Formula	Symmetry	System	measured	Theory	Remark	Result
Li3Co2NiO6	C2/m	-	-	HSE06	-	max. atomic spin moment ms 0.880 μ_B
VSe2	-	sheet, +0.8% biaxial strain in its plane	-	HSE06	not the ground state; doubtful	max. atomic spin moment ms 1.244 μ_B
Li2FeO3	Cmc21, No. 36	-2% biaxial strain in the (100) plane	-	r2SCAN	doubtful: the cells may differ in a second way, such as a distortion that only some of them made, so their differences needn't come from the stated change	max. atomic spin moment ms 3.048 μ_B
BaCrS2	P4/nmm, No. 129	-	-	PBEsol	-	max. atomic spin moment ms 3.068 μ_B
KLiFeO2	Cccm, No. 66	-	-	PBE+U	-	max. atomic spin moment ms 3.640 μ_B
Ba2BiVO6	Pm, No. 6	-	-	HSE06	-	max. atomic spin moment ms 0.494 μ_B
TlVO3	Pbcm, No. 57	-	-	r2SCAN	-	max. atomic spin moment ms 0.000 μ_B
Ni4TiSiO8	F-43m, No. 216	-	-	r2SCAN	-	max. atomic spin moment ms 1.670 μ_B
TiMo2ReS8	P3m1, No. 156	+3% biaxial strain in the (0001) plane	-	PBE+D3(BJ)	-	max. atomic spin moment ms 0.091 μ_B; E_strained − E_unstrained 20.93 meV/atom; ⟨σ∥⟩ (tension positive) 6.228 GPa
Tl14Fe2O9	P3, No. 143	-	-	PBE+U	-	max. atomic spin moment ms 4.180 μ_B
Tl2CrF5	Cmcm	-	-	r2SCAN	-	max. atomic spin moment ms 2.850 μ_B
MnZn4	Im-3m, No. 229	+2% uniaxial strain along [001]	-	PBE	not the ground state	max. atomic spin moment ms 2.816 μ_B; E_strained − E_unstrained -0.876 meV/atom; stress along the uniaxial loading direction (positive for tension) 0.524 GPa
MnZnTe2	P-4m2, No. 115	-	-	PBE	-	max. atomic spin moment ms 3.995 μ_B
VCl2I2	Cmmm, No. 65	-	-	r2SCAN+D3(BJ)	-	max. atomic spin moment ms 1.190 μ_B
LaTiTaNbO8	P2, No. 3	-	-	r2SCAN	-	max. atomic spin moment ms 0.831 μ_B
Ca4Cr6ReO16	C2	-	-	PBE+U	-	max. atomic spin moment ms 3.640 μ_B
ScCrO3	P4mm, No. 99	at 6 GPa	ScCrO3 (Pnma) at ambient pressure: ordered moment = 2.7 μB (for Cr, 1.5 K, neutron powder diffraction)	r2SCAN	-	max. atomic spin moment ms 2.700 μ_B
Sr2TiMnO6	P4/mmm, No. 123	+1.6% biaxial strain in the (001) plane, other dimensions held	-	PBEsol	not the ground state	max. atomic spin moment ms 2.608 μ_B; E_strained − E_unstrained 7.226 meV/atom; ⟨σ∥⟩ (tension positive) 6.396 GPa
CsRbMnCl4	I4mm	spins alternating (110) planes	-	PBE	-	max. atomic spin moment ms 4.390 μ_B; total energy relative to the ferromagnetically initialized calculation -67.46 meV per Mn atom
MnNi7O8	Fm-3m	-	-	r2SCAN	-	max. atomic spin moment ms 4.410 μ_B
CrTaO4	Cmmm, No. 65	-3% biaxial strain in the (001) plane, other dimensions held	-	HSE06	-	max. atomic spin moment ms 2.854 μ_B
Rb2MnV2O7	P-421m, No. 113	-	-	r2SCAN	-	max. atomic spin moment ms 4.430 μ_B
Na3FeO4	Pmn21	-0.8% biaxial strain in the (001) plane	-	mBJ	-	max. atomic spin moment ms 1.748 μ_B
Ni2GaO4	Fd-3m, No. 227	-	-	PBE+U	-	max. atomic spin moment ms 1.640 μ_B